Calculated properties

[r2SCAN+D3(BJ)] InSiTe3 (P-31m), Sr substituting for In, 1 in 6 (remark: doubtful): substitution energy E_sub = -1.76 eV
[mBJ] MgB4 (Pnma), Cr substituting for Mg, 1 in 8: net spin magnetization integrated over the cell = 4.074 Bohr magnetons, highest spin moment of any atom = 3.564 Bohr magnetons
[LDA] NiRuY₂(110) slab (P4/mmm), d_slab = 11.9 Å: workfunction = 3.72 eV
[r2SCAN] AuIn6Bi2 (P2/m), (110) surface, 7.6 Å film: surface energy γ = 0.34 J/m²
[r2SCAN] chalcopyrite GeSb₂Zn: lattice parameter a = 6.129 Å, c = 12.12 Å
[PBEsol] PuRu (Pm-3m) (remark: doubtful): lattice parameter a = 3.316 Å, ρ = 15.72 g cm⁻³, mean distance to the closest neighbouring atom = 2.872 Å, minimum atomic pair distance r_min = 2.872 Å [measured: a = 3.364 Å (diffraction), density 14.87 g/cm³ (CsCl type, from X-ray cell)]
[SevenNet-l3i5 (machine-learned potential)] CdMg₃O₄ (Cmmm), indium incorporated on the cadmium sublattice, 1 out of 4: substitution energy E_sub = 0.63 eV
[r2SCAN] Ge₄N₈SiSn (F4̄3m) (remark: doubtful): ΔHf = -0.11 eV/atom
[HSEsol] Gd2S3-type Y2O3 (Pnma): calculated VBM–CBM gap = 4.24 eV [measured: Y2O3 (cubic, Ia-3): band gap 5.6 eV]
[mBEEF] InSTe(110) slab (Cmcm), d_slab = 11.3 Å: workfunction = 5.18 eV
[r2SCAN] SSbSc₂(112̄0) slab (R3m), d_slab = 3.7 Å: mean distance to the closest neighbouring atom = 2.535 Å, slab thickness between the outermost nuclei = 3.203 Å, minimum atomic pair distance r_min = 2.441 Å
[vdW-DF3-opt2] H₄ISb (P4/nmm): ΔHf = 0.10 eV/atom
[r2SCAN] S₂Se₈Zr₅ (P1̄), arsenic incorporated on the sulfur sublattice, 1 out of 4 (remark: doubtful: it includes the strain energy of another functional's geometry): substitution energy E_sub = 2.64 eV
[rVV10] O₂SrTl₂ (R3̄m), atomically thin sheet, 3L: calculated direct band gap = 1.785 eV
[HSE06] Co₄NiPt₄(100) slab (I4/mmm), d_slab = 7.9 Å (remark: doubtful: the cells may be in different spin or electronic states, so their differences needn't come from the stated change): net magnetic moment μ = 1.25 Bohr magnetons per atom
[r2SCAN] Ru3CoAl4, (100) film, about 8 Å thick ({110} on the underlying cubic axes): workfunction = 4.77 eV
[LDA] Mg₂N₂Zn (C2/m), neutral magnesium antisite on the zinc site, 40-atom supercell, referenced to the pure elements (remark: doubtful: it includes the strain energy of another functional's geometry): formation enthalpy = -0.74 eV
[PET-OMat-S (machine-learned potential)] As₂B₅N₂P (Cm), neutral boron vacancy (site 4 of 5), 30-atom supercell, referenced to the pure elements: formation enthalpy = -0.09 eV
[PBEsol] Ir₄Ta₃W (Pmmm), silver incorporated on the iridium sublattice (next to 4 Ir and 8 Ta), 1 out of 16: near-Fermi-level density of states (DOS, window half-width ≈ 0.4 eV) = 0.625 states/eV per atom
[r2SCAN-L] 1T-NbS₂ (P3̄m1), zinc incorporated on the niobium sublattice, 1 out of 9 (remark: doubtful: it includes the strain energy of another functional's geometry): substitution energy E_sub = 2.46 eV
[LAK] MoPdTiZr (F4̄3m): near-Fermi-level density of states (DOS, window half-width ≈ 0.4 eV) = 0.522 states/eV per atom
[PBEsol] O₅Ta₂ (Cmmm): calculated largest energy gap near the Fermi level = 2.163 eV, calculated energy gap between occupied and unoccupied states = 2.163 eV [measured: O5Ta2 (phase not stated): band gap 3.9 eV]
[PBEsol] Rb2HOCl (P21/m), (010) surface, 4.4 Å film: conduction band minimum below the vacuum level = 1.35 eV
[LDA] TaGaOCl4, Br substituting for Cl in a sheet, 1 in 16: conduction band minimum below the vacuum level = 5.30 eV
[vdW-DF2] Bi₂NTi₆ (P3̄m1) (remark: doubtful: it includes the strain energy of another functional's geometry): ΔHf = -0.33 eV/atom
[PET-OMAD-S (machine-learned potential)] Sb₂TiZr (P2₁), neutral zirconium antisite on the antimony site (next to 6 Sb, 3 Ti and 4 Zr), 32-atom supercell, referenced to the pure elements: formation enthalpy = 1.65 eV
[r2SCAN+rVV10] Mo₄SSeTe₆ (Cm), neutral tellurium vacancy (site 5 of 6), supercell of 24 atoms: avg. 1NN radial relaxation around the defect (+ outward, − inward) = -0.090 Å, maximum atomic displacement in the host lattice = 0.134 Å
[Stillinger-Weber (force field)] Cd₃SSe₂Te₃Zn₃ (Cm): Hill shear modulus = 27.08 GPa, VRH-averaged elastic modulus E = 70.68 GPa, highest Gamma-point phonon wavenumber of the calculated cell = 402.6 1/cm, formation energy referenced to the Cm phases of Cd₃Zn₃S₄Se₂ and Cd₃Zn₃Te₄Se₂ = 20.08 meV per atom, Poisson's ratio (Hill) = 0.305, longitudinal wave speed cL in a polycrystal = 4.159 km/s
[HSE06] BaRa2Al3Si3H3 (R3): ΔHf = -0.44 eV/atom
[BEEF-vdW] CuO₆Ru₂(100) slab (P4₂/mnm), d_slab = 6.7 Å (remark: doubtful: it includes the strain energy of another functional's geometry): surface energy γ = 0.96 J/m²
[PBEsol] C₄NbTi₄ (I4/m), silicon incorporated on the carbon sublattice, 1 out of 16: near-Fermi-level density of states (DOS, window half-width ≈ 0.4 eV) = 0.391 states/eV per atom
[PBEsol] Ca5Mg4Y (P4/mmm): near-Fermi-level density of states (DOS, window half-width ≈ 0.2 eV) = 1.185 states/eV per atom